First-principles data

| formula | space group | case | observed | method | remark | result |
|---|---|---|---|---|---|---|
| InGa7Se8 | P3m1 | - | - | r²SCAN+D3(BJ) | - | calculated minimum direct energy gap 1.083 eV |
| tetragonal yttrium oxide chloride | - | - | - | PBE | - | ε(0) 20.3 |
| cadmium metastannate | R32, No. 155 | (0001) in-plane biaxial strain of +1.5% | - | MACE-MPA-0 (machine-learned potential) | - | energy difference ΔE with respect to the unstrained lattice 5.043 meV/atom; average in-plane normal stress (+ tensile, − compressive) 4.012 GPa |
| MoSSe | P-6m2 | +1.5% biaxial strain in the (0001) plane, other dimensions held | - | LDA | - | lowest zone-centre optic mode frequency (negative when imaginary) 29.72 1/cm |
| ZnCdSSe | R3m, No. 160 | - | - | PBE | - | ρ$_{calc}$ 4.832 g/cc; average nearest-neighbor distance 2.440 Å; unit-cell parameter a 4.123 Å; c-axis length 20.23 Å; mean Cd-site bond distance (CN = 4) 2.582 Å |
| WMoSe2Te2 | P3m1 | -1.5% uniaxial strain along [11-20] | - | rev-vdW-DF2 | - | unit-cell parameter a 3.413 Å; c-axis length 13.63 Å; ρ$_{calc}$ 8.449 g/cc; average nearest-neighbor distance 2.606 Å; min. W–1NN distance 2.554 Å; distance from W to its farthest first-shell neighbor 2.730 Å |
| SnGeSe$_{4}$ | P$\bar{3}$m1, No. 164 | - | - | rev-vdW-DF2 | - | E$_{form}$ -0.21 eV per atom |
| TiBi$_{2}$PbO$_{6}$ | R3, No. 146 | - | - | MACE-MPA-0+D3(BJ) (machine-learned potential) | - | lowest zone-centre optic mode frequency (negative when imaginary) 69.54 1/cm |
| FeBi$_{2}$LuO$_{6}$ | R3, No. 146 | - | - | PBE | - | cell volume per atom 14.2 A^3/atom |
| SnFe$_{2}$SrO$_{6}$ | P4/mmm, No. 123 | P = 8 GPa | - | LDA | - | net magnetic moment μ 0.45 μB per atom |
| GaInHgTe$_{4}$ | I$\bar{4}$, No. 82 | (001) in-plane biaxial strain of +0.75% | - | PBE | - | electron effective mass m* 0.08 m_0 |
| In$_{3}$As$_{2}$Sb | P3m1, No. 156 | - | - | PBEsol | doubtful: the k-mesh, or the interpolation on it, may be too coarse | isotropic aggregate V$_{P}$ 3.729 km/s; transverse elastic wave velocity in the polycrystal 1.930 km/s; Debye characteristic temperature from elastic data 206.3 K |
| wurtzite gallium(III) phosphide | - | +1.5% biaxial strain in (0001), no Poisson relaxation | - | PBEsol | - | lowest zone-centre optic mode frequency (negative when imaginary) 75.92 1/cm |
| CoMo | Pm-3m | - | - | r²SCAN+rVV10 | not the ground state | electronic density of states near the Fermi level (within about 0.2 eV) 0.761 states/eV per atom; spin polarization ratio near the Fermi energy 16.88 %; maximum spin magnetic moment on a single atom 1.814 μ_B |
| quartz-type boron orthophosphate | - | (0001) in-plane biaxial strain of +3% | unstrained BPO4 (P3121): volume = 9.48 Å³/atom (diffraction) | MACE-MPA-0 (machine-learned potential) | - | cell volume per atom 10.5 A^3/atom |
| MoHfN$_{2}$ | P$\bar{6}$m2, No. 187 | (11$\bar{2}$0) in-plane biaxial strain of +0.5% | - | RPBE | - | electronic density of states near the Fermi level (within about 0.2 eV) 0.644 states/eV per atom; energy difference ΔE with respect to the unstrained lattice 0.811 meV/atom; average in-plane normal stress (+ tensile, − compressive) 2.360 GPa |